Within LDA+U, PbCuCs2F6 (space group Fm-3m, No. 225) is found to have a net moment of 0.1 μB per atom.
LuInS2 (space group R3m) was studied in HSE06, where its calculated band gap equals 1.4 eV.
Within PBEsol, Mo3Zr3C4 (space group C2, No. 5) is found to have a lowest optical phonon at the zone centre (negative if imaginary) of 136.9 cm⁻¹, an electron-phonon coupling constant λ of 0.626 and an electrons' mean free path at 300 K of 2.208 nm.
BiAuNaCs (space group Ama2, No. 40) was studied in r2SCAN, where its energy of formation equals -0.4 eV per atom.
Zn2Si (space group Fm-3m) was studied in r2SCAN, where its density of states within about 0.2 eV of the Fermi level equals 0.192 states/eV per atom and its mean Fermi velocity equals 10.16 10⁵ m/s.
ordered Hf0.5Zr0.5B (space group P4/mmm, No. 123) was studied in PBEsol, where its energy of formation equals -0.4 eV per atom.
Pt2Zn2Ge (space group P-3m1) was studied in r2SCAN, where its resistivity from phonons at 300 K (in the basal plane) equals 14.75 μΩ cm, its resistivity from phonons at 300 K (along c) equals 33.05 μΩ cm, its electron-phonon coupling constant λ equals 0.593 and its electrons' mean free path at 300 K equals 6.349 nm.
Al3Co2Cu (space group P4/mmm, No. 123) (in the unit cell of AgCo2Al3) was studied in r2SCAN (remark: without LO-TO splitting), where its top optical phonon equals 339 cm⁻¹.
In the lab, LiF2H (R-3m) shows a formation enthalpy of -945.3 kJ/mol, or -2.449 eV/atom (298 K). Within LDA, LiF2H (space group P6_3/mmc, No. 194) (remark: doubtful: it includes the strain energy of another functional's geometry) is found to have an energy of formation of -2.6 eV per atom.
RhVTa2 (space group P4/mmm, No. 123) was studied in HSE06, where its bulk modulus equals 237 GPa.
Within PBEsol, AlNbPt2 (space group P4/mmm) is found to have an energy of formation of -0.8 eV per atom.
Within LDA, ZrPdSi (space group P-6m2) is found to have an energy of formation of -1.0 eV per atom.
As measured, BiTaO4 (P-1) has a band gap of 2.77 eV (powder, UV-visible diffuse reflectance). BiTaO4 (bismuth tantalate) (space group Cm, No. 8) was studied in r2SCAN+D3(BJ)-ATM, where its calculated smallest direct gap equals 3.845 eV.
Within HSE06, Ga4N3Sb (space group P3m1, No. 156) (in the unit cell of Ga4N3As) is found to have a density of states within about 0.2 eV of the Fermi level of 0.209 states/eV per atom.
Within HSE03, Mo2V5 (space group I4/mmm, No. 139) is found to have a density of states within about 0.2 eV of the Fermi level of 1.022 states/eV per atom.
WNb5 (space group C2/m, No. 12) was studied in HSE06, where its density of states within about 0.2 eV of the Fermi level equals 1.036 states/eV per atom.
D022 vanadium trialuminide (space group I4/mmm, No. 139) (uniaxial strain ε = -0.8% along [100]) was studied in r2SCAN, where its lowest optical phonon at the zone centre (negative if imaginary) equals 229.7 cm⁻¹.
Experimentally, La2Se3 (I-43d) has a band gap of 2.3 eV. La2Se3 (lanthanum(III) selenide) (space group C2/c, No. 15) was studied in evGW0@r2SCAN, where its calculated smallest direct gap equals 3.196 eV.
Within PBEsol, RhTiHf2 (space group P4/mmm, No. 123) is found to have an elastic Debye temperature of 280.7 K.
Ga3BP4 (space group R3m) was studied in r2SCAN, where its lowest optical phonon at the zone centre (negative if imaginary) equals 73.48 cm⁻¹.
Within HISS, AlGaPtRu (space group F-43m, No. 216) is found to have a lowest optical phonon at the zone centre (negative if imaginary) of 176.3 cm⁻¹.
Within r2SCAN, CdCaBaTe3 (space group Cmcm, No. 63) (remark: without LO-TO splitting) is found to have a top optical phonon of 184 cm⁻¹.
Within r2SCAN+D3(BJ)-ATM, ScAgNa2Cl6 (space group R-3, No. 148) is found to have a hole mass (harmonic mean over directions) of 1.710 m_e, a highest zone-centre vibration of the computed cell of 293.1 cm⁻¹ and an energy of mixing from Na3ScCl6 and Ag3ScCl6 in the R-3 structure of 5.353 meV/atom.
Zn2BeCdO4 (space group I-42m, No. 121) was studied in r2SCAN+rVV10, where its hole mass (harmonic mean over directions) equals 0.706 m_e.
Within PBEsol, Ge5SnN8 (space group R-3m) is found to have a lowest optical phonon at the zone centre (negative if imaginary) of 121.2 cm⁻¹, a mean electronic relative permittivity of 7.254, a mean lattice thermal conductivity at 300 K of 31.50 W/(m K), a lattice thermal conductivity across the c axis at 300 K of 30.80 W/(m K), a mean lattice thermal conductivity at 300 K with a single isotope of each element of 33.18 W/(m K) and a long-wavelength refractive index (mean over directions) of 2.693.
In experiments on Cd2SnO4 (Pbam), the volume is 12.51 Å³/atom (diffraction). Cd2SnO4 (cadmium stannate) (space group C2/m, No. 12) was studied in LDA, where its volume equals 13 Å³ per atom.
Within r2SCAN, MgGeN2 (magnesium germanium nitride) (space group I-42d, No. 122) (-3.6% equibiaxial strain in (110)) is found to have a strain normal to the (110) plane of 2.999 %.
Within LDA, HgAlSCl (space group P3m1) is found to have a mean electron mass of 0.26 electron masses.
AlAuS2 (space group R-3m, No. 166) was studied in r2SCAN, where its mean electron mass equals 0.32 electron masses.
Within r2SCAN, ordered In0.5Al1.5Ru (space group P4/mmm, No. 123) is found to have an energy of formation of -0.5 eV per atom.
SnCoLa2 (space group R3m, No. 160) was studied in HSE06, where its density of states within about 0.2 eV of the Fermi level equals 0.849 states/eV per atom and its mean Fermi velocity equals 2.271 10⁵ m/s.
Within PET-MAD-S 1.6 (machine-learned potential), ZnNaLi2F6 (space group I4/m, No. 87) is found to have an energy of formation of -2.5 eV per atom.